Simulation summary

At the PET-OMat-S (machine-learned potential) level, NbMoCN in P3m1 shows a ΔHf of -0.43 eV per atom. At the PET-OMat-S (machine-learned potential) level, Pt2GeSn in Pmma shows a volume per atom of 19.5 Å3/atom. At the r2SCAN meta-GGA level, A-type Y2O3 in P-3m1 (-1% uniaxial strain along [11-20]) shows a volume per atom of 13.5 Å3/atom. As measured, unstrained Y2O3 (Ia-3) has a volume of 14.90 Å³/atom (295 K, diffraction). At the r2SCAN meta-GGA level, TiHf3S6Se2 in R-3m shows a volume per atom of 22.9 Å3/atom.